Simulation summary

Mg₃HgO₄ [P4̄3m] was studied in DFT-LDA, where its volume equals 12.7 A^3/atom. MoV [Pm3̄m] was studied in GGA-PBEsol, where its volume equals 14.0 A^3/atom. SrSnSe2 [Cm] was studied in r2SCAN meta-GGA, where its volume equals 30.0 A^3/atom. Within r2SCAN meta-GGA, InGaB2N4 [Amm2] is found to have a volume of 9.3 A^3/atom. Within GGA-PBEsol, YLu₃Zr₂P₆ [Amm2] ((010) biaxial strain, ε = -1.5%) is found to have a volume of 19.0 A^3/atom. In₅As₄Sb [R3m] (at 1 GPa) was studied in vdW-DF-C09, where its volume equals 29.6 A^3/atom. Within OFR2, RhCu₅ [Cmmm] is found to have a volume of 11.8 A^3/atom. Within MS0, CsRbThPbS₄ [P2/m] is found to have a volume of 31.3 A^3/atom. SrAl2Te4 [Cccm] was studied in r²SCAN+D3(BJ)-ATM, where its volume equals 33.2 A^3/atom. Experimentally, MgSiP2 (I-42d) at ambient pressure has a volume of 20.65 Å³/atom (diffraction). chalcopyrite magnesium silicon phosphide [I4̄2d] (at 1.5 GPa) was studied in PET-OMAD-S (machine-learned potential), where its volume equals 20.3 A^3/atom. Experimentally, unstrained ScVO4 (I41/amd) has a volume of 11.79 Å³/atom (296 K, diffraction). scheelite-type scandium vanadate [I4₁/a] ((001) biaxial strain, ε = -1.5%) was studied in WC, where its volume equals 10.2 A^3/atom. Within HSE06 hybrid DFT, BaAgAuF₆ [C2] is found to have a volume of 18.5 A^3/atom. Within GGA-PBEsol, Mg₄TeSe₃ [Pm3̄m] ((111) biaxial strain, ε = -2%) is found to have a volume of 21.1 A^3/atom. ZnBi₂ZrO₆ [R3] was studied in GGA-PBEsol, where its volume equals 13.5 A^3/atom. Within r2SCAN meta-GGA, Hf₂ZrTiO₈ [Cmm2] ((001) biaxial strain, ε = +1.2%) is found to have a volume of 12.3 A^3/atom. Cd4S3Te [Pmn21] was studied in GGA-PBEsol, where its volume equals 26.8 A^3/atom. GaInNAs [Pmn2₁] was studied in optB88-vdW, where its volume equals 19.4 A^3/atom. ZnRh₃ [I4/mmm] was studied in DFT-LDA, where its volume equals 13.1 A^3/atom. Within r2SCAN meta-GGA, HfNi2Si2 [I4/mmm] (at 5 GPa) is found to have a volume of 13.0 A^3/atom. Sr₂RuRhFe₂Si₄ [C222] was studied in HSE06 hybrid DFT, where its volume equals 17.6 A^3/atom. Within SOGGA, Ca₄TeO₃ [Pm3̄m] is found to have a volume of 19.1 A^3/atom. Within PET-MAD-S 1.6 (machine-learned potential), Fe₆AlGaSi₄ [I4/mmm] (ε_[001] = +3%, uniaxial) is found to have a volume of 10.8 A^3/atom. Ba3OS2 [P-3m1] (+1.6% uniaxial strain along [1-100]) was studied in mBEEF, where its volume equals 29.2 A^3/atom. Within DFT-LDA, CsRb₂InCl₄ [P2/m] is found to have a volume of 32.6 A^3/atom. Within GGA-PBEsol, Lu2BiSbO8 [C2] is found to have a volume of 12.3 A^3/atom. Within r²SCAN+rVV10, HgZnS₂ [Pna2₁] ((001) biaxial strain, ε = +2%) is found to have a volume of 22.7 A^3/atom. Within r²SCAN+D3(BJ), CaHgAsCl [R-3m] is found to have a volume of 24.6 A^3/atom. Cd₃ZnSe₃Te [Pm] was studied in Stillinger-Weber (force field), where its volume equals 27.9 A^3/atom. InGa2Al3Sb6 [P3m1] (+1% biaxial strain in the (11-20) plane) was studied in HSE06 hybrid DFT, where its volume equals 30.6 A^3/atom. AgCuPbSiTe₄ [I4̄] was studied in HSE06 hybrid DFT, where its volume equals 31.9 A^3/atom. Measurements on ZrCu2In (Fm-3m) find a volume of 16.15 Å³/atom (diffraction). ZrCu2In [Fm-3m] was studied in rMS-RPBEl, where its volume equals 16.3 A^3/atom. Mn₂FeSn [F4̄3m] was studied in GGA-PBEsol (remark: doubtful), where its volume equals 13.0 A^3/atom.